DFT results

| crystal | space group | method | remark | result | experiment |
|---|---|---|---|---|---|
| tetragonal Co12 Y1 | I4/mmm, no. 139 | r²SCAN | - | Bader partial charge averaged over Y sites 1.70 e; Bader partial charge averaged over Co sites -0.14 e | - |
| monoclinic Ba3 Ge4 O14 Sc2 | C2, no. 5 | r2SCAN shifted to the HSE06 gap | - | n$_∞$ 1.81; optical permittivity ε$_{opt}$ 3.27; refractive index at a wavelength of 589 nm 1.83; Δn(λ → ∞) 0.047; Δn(589 nm) 0.050; reciprocal dispersive power 44 | - |
| monoclinic Bi1 Na3 Pu2 Te6 | C2/m, no. 12 | HSE | - | computed band gap 1.95 eV | - |
| triclinic C$_9$H$_{13}$N$_5$O$_3$ | P$\bar{1}$, no. 2 | r2SCAN+rVV10 | - | minimum hydrogen–nitrogen bond distance d$_{min}$ 1.02 angstrom; minimum carbon–hydrogen bond distance d$_{min}$ 1.08 angstrom; minimum carbon–oxygen bond distance d$_{min}$ 1.22 angstrom; minimum carbon–nitrogen bond distance d$_{min}$ 1.33 angstrom | - |
| La4MgZn3 | Pmmm | r²SCAN | - | volume-specific absorption cross-section σ$_{abs}$/V of a small sphere in H₂O (400–700 nm) 19 μm²/μm³; volume-specific absorption cross-section σ$_{abs}$/V of a small sphere in H₂O (700–1350 nm) 4.8 μm²/μm³ | - |
| Y3NiIr2In3 | P-62m | r²SCAN | - | real part of the dielectric constant at a wavelength of 633 nm -0.74; imaginary part of the dielectric function at 633 nm 18 | - |
| monoclinic Am1 Cr1 F6 Li1 | P2$_1$/c, no. 14 | r2SCAN+U | - | net spin moment 1.11 μB per atom | - |
| orthorhombic Ag1 Al1 Zr1 | Cmcm, no. 63 | r²SCAN | - | C$_{11}$ 149 GPa; C$_{12}$ 63.3 GPa; C$_{13}$ 95.0 GPa; C$_{22}$ 221 GPa; C$_{23}$ 74.0 GPa; C$_{33}$ 175 GPa | - |
| rhombohedral Cu1 Rb3 S2 | R$\bar{3}$c, no. 167 | r2SCAN+rVV10 | - | mean Rb Bader volume 30.9 Å^3; mean Cu Bader volume 25.0 Å^3; mean S Bader volume 40.2 Å^3 | - |
| KCuFe(PO4)2 | P21/c | r2SCAN+U | - | cell volume per atom 12.5 Å3/atom | volume 12.39 Å³/atom (293 K, diffraction) |
| Ti6Ni5Ga | P-1 | r²SCAN | - | C$_{11}$ 214 GPa; C$_{12}$ 130 GPa; C$_{13}$ 117 GPa; C$_{22}$ 213 GPa; C$_{23}$ 126 GPa; C$_{33}$ 229 GPa | - |
| tetragonal Au2 In1 Mg7 | I4/mmm, no. 139 | r²SCAN | - | unscreened Drude plasma frequency ħω_p 6.20 eV; lowest principal unscreened plasma frequency 5.46 eV; energy of the lowest-lying plasmon 10.01 eV; plasmonic quality factor −ε$_1$/ε$_2$ at 633 nm 0.57; total solar absorptance of an opaque surface 25 %; visible transmittance T$_{vis}$ at a film thickness of 10 nm 19 % | - |
| triclinic Cu2 O24 P6 Sb1 V3 | P1, no. 1 | r2SCAN+U | - | minimum phosphorus–oxygen bond distance d$_{min}$ 1.48 angstrom; minimum vanadium–oxygen bond distance d$_{min}$ 1.88 angstrom; minimum antimony–oxygen bond distance d$_{min}$ 1.93 angstrom; minimum copper–oxygen bond distance d$_{min}$ 1.94 angstrom | - |
| Eu2SnO4 | Pbam | r²SCAN | - | 5p orbital population per Sn atom (occupied states) 0.9; Sn 5p-band center vs. E$_F$ (occupied states) -6.79 eV; 2p orbital population per O atom (occupied states) 4.9; O 2p-band center vs. E$_F$ (occupied states) -5.28 eV | - |
| monoclinic Cl1 Cr1 O3 Rb1 | P2$_1$/c, no. 14 | r²SCAN | - | effective mass of holes in the c direction 4.1 m_0; hole effective mass along [010] 34 m_0 | - |
| monoclinic Fe3 Ir1 | P2/m, no. 10 | r²SCAN | - | mean Fe Bader volume 11.1 Å^3; mean Ir Bader volume 17.9 Å^3 | - |
| Pt4AuP | C2/c | r²SCAN | - | computed band gap 0.00 eV | - |
| GaRhTaO6 | P42nm | HSE | - | computed band gap 1.56 eV | - |
| monoclinic Ac1 Ce2 Cs3 Se6 | C2/m, no. 12 | r2SCAN+rVV10 | - | formation energy -2.05 eV per atom | - |
| TlNiF6 | P-1 | r2SCAN+U | - | Ni spin moment magnitude (with SOC) 0.94 Bohr magnetons; total spin magnetic moment with spin-orbit coupling 1.00 μB per formula unit | - |
| YZrAg6 | Pmm2 | r²SCAN | - | real part of the dielectric constant at a wavelength of 633 nm -1.4; imaginary part of the dielectric function at 633 nm 16 | - |
| monoclinic Ge1 Rh1 Sb1 | P2$_1$/c, no. 14 | r²SCAN | - | N(E$_F$) 0.47 per eV per atom | - |
| orthorhombic Si6 Ti1 V2 | C222, no. 21 | r²SCAN | - | C$_{44}$ 132 GPa; C$_{55}$ 126 GPa; C$_{66}$ 156 GPa | - |
| monoclinic Bi1 Cs1 P2 S6 | P2$_1$, no. 4 | r2SCAN+rVV10 | - | K/μ 2.46; longitudinal wave speed c$_L$ 2.77 km s⁻¹; speed of sound (transverse waves) 1.42 km s⁻¹; average acoustic velocity 1.60 km s⁻¹; θ$_D$ 160 K; lower limit of lattice thermal conductivity 0.35 W/(m·K) | - |
| LuPd2Ge | Pnma | r²SCAN | - | 4s orbital population per Ge atom (occupied states) 1.3; Ge 4s-band center vs. E$_F$ (occupied states) -9.57 eV; 4p orbital population per Ge atom (occupied states) 3.0; Ge 4p-band center vs. E$_F$ (occupied states) -3.72 eV | - |
| monoclinic Br1 Cl4 Rb2 | P2$_1$/m, no. 11 | HSE | - | computed band gap 0.00 eV | - |
| LaAs2 | P21/c | r2SCAN+rVV10 | - | electric field gradient (EFG) V$_{zz}$ at lanthanum nuclei 5.98 ×10²¹ V/m²; η of the EFG at La 0.99; magnitude of the La quadrupole coupling constant 29.8 MHz; highest nuclear quadrupole resonance frequency of lanthanum 5.71 MHz | - |
| Sc2Mg | Cmcm | r²SCAN | - | perceptual lightness L* 81; colour parameter a* 0.00; CIE 1976 b* coordinate 3; CIELAB chroma C* 3 | - |
| tetragonal C1 Cu1 Ir1 Sr2 | P4/mmm, no. 123 | r²SCAN | metallic, and in good metals electrons carry most of the heat | K/μ 1.97; longitudinal wave speed c$_L$ 4.27 km s⁻¹; speed of sound (transverse waves) 2.35 km s⁻¹; average acoustic velocity 2.62 km s⁻¹; θ$_D$ 275 K; lower limit of lattice thermal conductivity 0.62 W/(m·K) | - |
| rhombohedral Au4 Ca1 Sc1 Zn2 | R$\bar{3}$m, no. 166 | r²SCAN | - | magnitude of the Sc quadrupole coupling constant 3.04 MHz; highest nuclear quadrupole resonance frequency of scandium 0.652 MHz; electric field gradient (EFG) V$_{zz}$ at zinc nuclei 4.64 ×10²¹ V/m²; η of the EFG at Zn 0.00; magnitude of the Zn quadrupole coupling constant 13.7 MHz; highest nuclear quadrupole resonance frequency of zinc 4.11 MHz | - |
| tetragonal Br2 F4 Rb2 Sn1 | I4/mmm, no. 139 | r2SCAN+rVV10 | - | hole effective mass in the ab plane 3.5 m_0; effective mass of holes in the c direction 1.5 m_0 | - |
| K2LiTaO4 | I-4 | r²SCAN | - | energy offset between the first and second valence bands 0.00 eV | - |